First-principles data

| Formula | Symmetry | Theory | Remark | Maximum zone-center phonon frequency (no LO-TO splitting) [1/cm] | experiment |
|---|---|---|---|---|---|
| InGa₄P₅ | Cm | PBEsol | without LO-TO splitting | 376 | - |
| NbWSi₄ | Cmmm | MACE-MPA-0 (machine-learned potential) | without LO-TO splitting | 402 | - |
| TiMoCo | Ima2 | PBEsol | without LO-TO splitting | 353 | - |
| iron(III) niobate | Cmmm | PBEsol | not the ground state; without LO-TO splitting | 734 | FeNbO4 (monoclinic, ordered wolframite type, P2/c): highest zone-centre phonon 818 cm⁻¹ (powder, Raman) |
| TiNbSi₄ | Amm2 | PET-MAD-S 1.6 (machine-learned potential) | without LO-TO splitting | 459 | - |
| SnSi₃C₄ | R3m | PET-OMAD-S (machine-learned potential) | without LO-TO splitting | 882 | - |
| MgCdZnO₃ | P3m1 | SevenNet-l3i5 (machine-learned potential) | without LO-TO splitting | 499 | - |
| Cd₂HgSeTe₂ | P3m1 | PET-OMAD-S (machine-learned potential) | without LO-TO splitting | 165 | - |
| SnGeSi4 | P3m1 | PET-OMat-S (machine-learned potential) | without LO-TO splitting | 472 | - |
| Ga₃PAsSb | P3m1 | MACE-MPA-0 (machine-learned potential) | without LO-TO splitting | 341 | - |
| HfTiN | Cmmm | PBEsol | without LO-TO splitting | 617 | - |
| GaAlBi2 | P3m1 | SevenNet-l3i5 (machine-learned potential) | without LO-TO splitting | 202 | - |
| In2Al5 | C2/m | PET-OMat-S (machine-learned potential) | without LO-TO splitting | 330 | - |
| GaVC₂ | R3m | PET-OMat-S (machine-learned potential) | without LO-TO splitting | 753 | - |
| CuAlNCl | P3m1 | SevenNet-l3i5+D3(BJ) (machine-learned potential) | without LO-TO splitting | 686 | - |
| Hf₃ZrSSe₇ | Cm | PET-MAD-S 1.6+D3(BJ) (machine-learned potential) | without LO-TO splitting | 287 | - |
| Sc₅InN₆ | C2/m | PET-OMAD-S+D3(BJ) (machine-learned potential) | without LO-TO splitting | 637 | - |
| Nb₂W₃ | Fmmm | MACE-MPA-0 (machine-learned potential) | without LO-TO splitting | 216 | - |
| GaAl₄PSb₄ | R3m | MACE-MPA-0+D3(BJ) (machine-learned potential) | without LO-TO splitting | 398 | - |
| In₃P₂As | Imm2 | PBEsol | without LO-TO splitting | 322 | - |
| TaNb₂ | Fmmm | PET-OMat-S (machine-learned potential) | without LO-TO splitting | 163 | - |
| Mg₂CdZnO₄ | P3m1 | PBE | without LO-TO splitting | 603 | - |
| KYAl₈ | C2/m | PET-OMat-S (machine-learned potential) | without LO-TO splitting | 379 | - |
| GaAlNP | P3m1 | PBEsol | without LO-TO splitting | 543 | - |